Simulation summary

EV93 run on baddeleyite-type NbNO (space group No. 14) finished: theoretical bandgap energy = 1.80 eV; vs measured: NbNO (P21/c): band gap 2.1 eV (film)
HSE12 run on copper zinc zirconium selenide (Cu2ZnZrSe4) (space group No. 121), under +4.5% shear between [001] and [100] finished: theoretical bandgap energy = 2.11 eV